Simulation summary

When 4H-lead(II) iodide is calculated with Boltzmann equation in r2SCAN+rVV10, the relative coherence contribution to the lattice thermal conductivity at 300 K (BTE, r2SCAN) is 7.69 %, the max/min LTC anisotropy at 300 K (DFT-r2SCAN + BTE) is 2.24, the smallest principal value of the lattice thermal conductivity tensor at 300 K from the Boltzmann transport equation with r²SCAN is 0.38 W/m-K, the r2SCAN Boltzmann-equation mean phonon linewidth relative to frequency at 300 K is 4.65 % and the directionally averaged κ<sub>L</sub> at 300 K (r2SCAN, with vdW corrections for layers and chains) is 0.70 W/m-K.
When LuInO<sub>3</sub> [P6<sub>3</sub>cm] is calculated with Boltzmann equation in r2SCAN, the relative coherence contribution to the lattice thermal conductivity at 300 K (BTE, r2SCAN) is 5.00 %, the max/min LTC anisotropy at 300 K (DFT-r2SCAN + BTE) is 1.22, the r2SCAN phonon thermal conductivity κ<sub>ph</sub> in the direction of poorest heat conduction at 300 K is 8.76 W/m-K, the r2SCAN Boltzmann-equation mean phonon linewidth relative to frequency at 300 K is 2.05 % and the lattice thermal conductivity (κ<sub>xx</sub> + κ<sub>yy</sub> + κ<sub>zz</sub>)/3 at 300 K (r2SCAN, BTE) is 9.41 W/m-K.
We ran Boltzmann equation in r2SCAN on chalcopyrite zinc germanium arsenide [I-42d] and found that its relative coherence contribution to the lattice thermal conductivity at 300 K (BTE, r2SCAN) is 1.22 %, its r2SCAN anisotropy ratio (max/min) of the lattice thermal conductivity κ<sub>L</sub> at 300 K is 1.04, its r2SCAN phonon thermal conductivity κ<sub>ph</sub> in the direction of poorest heat conduction at 300 K is 19.33 W/m-K, its mean phonon Γ/ω (r2SCAN, 300 K) is 0.7 % and its lattice thermal conductivity (κ<sub>xx</sub> + κ<sub>yy</sub> + κ<sub>zz</sub>)/3 at 300 K (r2SCAN, BTE) is 19.58 W/m-K. When ZnGeAs2 (I-42d) is measured, the thermal conductivity is 11 W/(m K) (300 K).
We ran Boltzmann equation in r2SCAN on Ag<sub>2</sub>ZnSiS<sub>4</sub> [Pc] and found that its relative coherence contribution to the lattice thermal conductivity at 300 K (BTE, r2SCAN) is 20.97 %, its max/min LTC anisotropy at 300 K (DFT-r2SCAN + BTE) is 1.10, its smallest principal value of the lattice thermal conductivity tensor at 300 K from the Boltzmann transport equation with r²SCAN is 0.59 W/m-K, its r2SCAN Boltzmann-equation mean phonon linewidth relative to frequency at 300 K is 4.20 % and its avg. lattice thermal conductivity (LTC) at 300 K with the r2SCAN meta-GGA is 0.61 W/m-K.
When LiInSnO<sub>4</sub> [Imma] is calculated with Boltzmann equation in r2SCAN, the relative coherence contribution to the lattice thermal conductivity at 300 K (BTE, r2SCAN) is 3.94 %, the max/min LTC anisotropy at 300 K (DFT-r2SCAN + BTE) is 1.41, the smallest principal value of the lattice thermal conductivity tensor at 300 K from the Boltzmann transport equation with r²SCAN is 7.67 W/m-K, the r2SCAN Boltzmann-equation mean phonon linewidth relative to frequency at 300 K is 2.57 % and the avg. lattice thermal conductivity (LTC) at 300 K with the r2SCAN meta-GGA is 9.1 W/m-K.
When ordered Mg<sub>0.5</sub>Hg<sub>0.5</sub>Se<sub>0.5</sub>S<sub>0.5</sub> [P3m1] is calculated with Boltzmann equation in r2SCAN+rVV10, the relative coherence contribution to the lattice thermal conductivity at 300 K (BTE, r2SCAN) is 3.66 %, the max/min LTC anisotropy at 300 K (DFT-r2SCAN + BTE) is 1.79, the smallest principal value of the lattice thermal conductivity tensor at 300 K from the Boltzmann transport equation with r²SCAN is 1.32 W/m-K, the r2SCAN Boltzmann-equation mean phonon linewidth relative to frequency at 300 K is 4.90 % and the lattice thermal conductivity (κ<sub>xx</sub> + κ<sub>yy</sub> + κ<sub>zz</sub>)/3 at 300 K (r2SCAN, BTE) is 2.01 W/m-K.
When ordered Mg<sub>0.5</sub>Cd<sub>0.5</sub>Te [P-4m2] is calculated with Boltzmann equation in r2SCAN, the relative coherence contribution to the lattice thermal conductivity at 300 K (BTE, r2SCAN) is 1.00 %, the max/min LTC anisotropy at 300 K (DFT-r2SCAN + BTE) is 1.16, the smallest principal value of the lattice thermal conductivity tensor at 300 K from the Boltzmann transport equation with r²SCAN is 5.38 W/m-K, the r2SCAN Boltzmann-equation mean phonon linewidth relative to frequency at 300 K is 1.20 % and the avg. lattice thermal conductivity (LTC) at 300 K with the r2SCAN meta-GGA is 5.9 W/m-K.
When MgTeO4 [P2/c] is calculated with Boltzmann equation in r2SCAN, the relative coherence contribution to the lattice thermal conductivity at 300 K (BTE, r2SCAN) is 2.00 %, the max/min LTC anisotropy at 300 K (DFT-r2SCAN + BTE) is 1.65, the smallest principal value of the lattice thermal conductivity tensor at 300 K from the Boltzmann transport equation with r²SCAN is 10.31 W/m-K, the r2SCAN Boltzmann-equation mean phonon linewidth relative to frequency at 300 K is 1.00 % and the avg. lattice thermal conductivity (LTC) at 300 K with the r2SCAN meta-GGA is 12.6 W/m-K.